formula & space group & system & method & average volume per atom [Å³ per atom] & experiment \\
\hline
Fe2VSi & Fm-3m & no spin & GGA-PBE & 11 & Fe2VSi (Fm-3m): volume = 11.15 Å³/atom (diffraction) \\